compound, symmetry, system, theory, V/N [A^3/atom], measured
Ba3Rh, P-31m, -, r2SCAN+rVV10, 48.1, -
Sc3Se2S2, C2/m, -, r²SCAN, 21.3, -
RbCuZrS3, Cmcm, treated as non-magnetic, r²SCAN, 22.8, -
Y2BiO2, I4/mmm, -, PBEsol, 19.6, -
AlTiN2, R-3m, -, r²SCAN, 8.9, -
ZrGeTe, P4/nmm, -, r2SCAN+D4, 23.1, volume = 21.42 Å³/atom (diffraction)
rock-salt strontium monoselenide, Fm-3m, -, r2SCAN+rVV10, 30.4, volume = 30.23 Å³/atom (diffraction)
Bi6O8S, R-3, -, r2SCANh, 18.8, -
B3 aluminum monophosphide, -, -, r2SCAN+rVV10, 20.5, -
MgBeS2, I-42d, -, r²SCAN, 18.1, -
Al2SiTe, I-42d, -, HSE06+D3, 25.3, -
scheelite strontium tungsten oxide, I4_1/a, -, HSE06, 14.8, -